First-principles data

Formula	Space group	Case	observed	Method	Remark	Result
Ag	Fm-3m	-	volume = 17.05 Å³/atom (293 K, diffraction)	rMS-RPBEl	-	volume 17.3 Å³ per atom
ordered SrZr0.5Ti0.5O3	P4/mmm, No. 123	cell parameters taken from Ca2ZrTiO6	-	r2SCAN meta-GGA	-	calculated band gap 2.36 eV
Ca3 S1 Se2	Pm, No. 6	-	-	PET-OMAD-S (machine-learned potential)	-	volume 28.1 Å³ per atom
I3 Mn1	P63/mcm, No. 193	-	-	r2SCAN+rVV10	-	density 5.209 g/cm³; mean distance to the nearest neighbour 2.785 Å; lattice constant a 6.919 Å; lattice constant c 6.699 Å; mean distance from the Mn site to its 6 nearest neighbours 2.785 Å
B1 Ir1	Cmcm, No. 63	(010) plane strained biaxially by +3%, remaining dimensions unchanged	-	rev-vdW-DF2	-	calculated band gap 0.00 eV
ordered Cd0.25Mg0.75O	Pmm2, No. 25	-	-	HLE17	-	mean electron effective mass 0.40 electron masses
Mn1 O3 Sr1	R-3c, No. 167	-	-	HSE06 hybrid DFT	not the ground state	net magnetic moment 0.60 μB per atom
Bi3 Ga4 Sb1	P-43m, No. 215	-	-	GGA-PBEsol	-	volume 30.9 Å³ per atom
Cr1 Mo1 P8	C2, No. 5	-	-	PET-OMat-S (machine-learned potential)	-	shear modulus (Hill average) 81.05 GPa; Young's modulus (Hill average) 199.1 GPa; Poisson's ratio (Hill average) 0.228; longitudinal speed of sound in a polycrystal 7.402 km/s; transverse speed of sound in a polycrystal 4.393 km/s; elastic Debye temperature 579.1 K
C15H10O2	P-1, No. 2	-	-	r2SCAN+D3(BJ)	-	calculated band gap 1.89 eV
ordered CaNiSi0.75Ge0.25	R3, No. 146	-	-	MACE-MPA-0 (machine-learned potential)	-	volume 19.7 Å³ per atom
Al2 Pt1 Ti1	P21/m, No. 11	-	-	BEEF-vdW	-	density of states within about 0.2 eV of the Fermi level 0.548 states/eV per atom
Cu4 Ni3	R3m, No. 160	-	-	PET-OMat-S (machine-learned potential)	-	formation energy 0.01 eV per atom
Mg4 Ni1 Pt2 Rh1 Sb4	I222, No. 23	-	-	GGA-PBEsol	-	density 8.072 g/cm³; mean distance to the nearest neighbour 2.671 Å; lattice constant a 6.102 Å; lattice constant b 6.188 Å; lattice constant c 12.38 Å; mean distance from the Pt site to its 12 nearest neighbours 2.861 Å
Pb6S2SeTe3	C2/m	+1.5% biaxial strain in the (001) plane	-	MN12-SX	-	calculated band gap 1.27 eV
ZrTiTe4	P2/m	-2.4% biaxial strain in the (100) plane	-	PBEsol+DMFT	-	largest lasting moment of a d shell in the paramagnet 0.108 μB; largest instantaneous moment of a d shell 1.553 μB; mass enhancement of the quasiparticles 1.089